First-principles data

ordered Hf0.8Zr0.2Se2 (space group C2/m, no. 12), two-dimensional structure, 2-layer-thick film by PBE+D3(BJ) (remark: doubtful) → mean electron effective mass 0.35 m_e
H2NiO2 (space group P-3m1), under +0.75% of biaxial strain in the (0001) plane by LDA → largest spin moment on one atom 1.588 μB; vs lab value: unstrained H2NiO2 (beta, brucite type, P-3m1): ordered moment 2 μB (powder, for Ni, neutron diffraction)
monoclinic gallium(III) sulfide (space group Cc, no. 9), (010) surface, 9.8 Å thin film by PBEsol → electron affinity 4.28 eV
In2SeS (space group Pmn21) by SCAN → calculated smallest direct gap 1.725 eV
YGe3 (space group Cmcm, no. 63), (001) surface, 9.7 Å thin film by r2SCAN → surface energy 1.03 J/m2
strontium disilicide, (11-20)-oriented film, thickness of about 10 Å, with substitution of the outermost Sr by Ca by PBE (remark: doubtful) → density of states within about 0.2 eV of the Fermi level 0.271 states/eV per atom
titanium orthosilicate (space group Cmmm, no. 65), (100) surface, 9.4 Å thin film by HSEsol → ionization energy 8.69 eV
PbGe2Si3C3Sn3 (space group Cm, no. 8) by LDA → density of states within about 0.4 eV of the Fermi level 0.234 states/eV per atom
HfVN2 (space group P-6m2), (11-20) surface, 4.5 Å film by PBE → mean distance to the nearest neighbour 1.944 Å, distance between the film's outermost nuclei 2.993 Å, shortest distance between two atoms 1.861 Å
Fe (space group Fm-3m), (001) surface, 5.1 Å film by PBE (remark: doubtful) → work function 4.94 eV; vs lab value: Fe (Im-3m): work function 4.67 eV ((001) face)
ZrO2 (space group P42/nmc), neutral Zr vacancy, 24-atom cell, Zr-rich by PBEsol → formation energy 16.67 eV
SnGeSi4 (space group P-1, no. 2) by PET-OMAD-S (machine-learned potential) → volume 22.5 Å³/atom
Ga2AlPAs2 (space group P3m1, no. 156) by PBEsol → lattice constant a 3.958 Å, lattice constant c 9.692 Å
ZnHgSSe (space group Pmm2), Cu substituting for Hg, 1 in 8 by PBEsol → substitution energy 0.31 eV
ordered Hf0.25Zr0.75S2 (space group Pm, no. 6), Ta substitutional on Zr (TaZr) (site 1 of 3), substitution level 1/6 by PBEsol → substitution energy 2.22 eV
HfPtS4 (space group P2/m, no. 10), two-dimensional structure, 3-layer-thick film by PBE+D3(BJ) (remark: doubtful: the cells may differ in a second way, such as a distortion that only some of them made, so their differences needn't come from the stated change) → mean electron effective mass 0.43 m_e
CdZn2O3 (space group P3m1), Ga substituting for Zn (site 1 of 2), 1 in 8 by MACE-MPA-0 (machine-learned potential) → substitution energy -0.90 eV
ordered Zr0.4Ti0.6N (space group C2/m, no. 12), neutral antisite Ti on the Zr sublattice (TiZr), 30-atom supercell by PBEsol → density of states within about 0.4 eV of the Fermi level 0.410 states/eV per atom
ordered In0.5Ga0.5S0.5Se0.5 (space group R3m, no. 160), two-dimensional structure, 3-layer-thick film by LDA (remark: doubtful) → electron affinity 4.19 eV
Nb3B2 (space group P4/mbm, no. 127), P substitutional on B (PB), substitution level 1/12 by LDA → substitution energy -0.61 eV
Sr2HfRuO6 (space group I4/m) by PBE → volume 13.2 Å³/atom
Zr3Ge3N8 (space group R3) by PBE → calculated widest gap near the Fermi level 1.250 eV, calculated gap between filled and empty levels 1.250 eV
RbAgHfTe3 (space group P21/m, no. 11), (001) surface, 10.0 Å thin film by HSE06 → ionization energy 5.47 eV
CdHgSSe (space group P3m1) by PET-MAD-S 1.6 (machine-learned potential) → volume 27.5 Å³/atom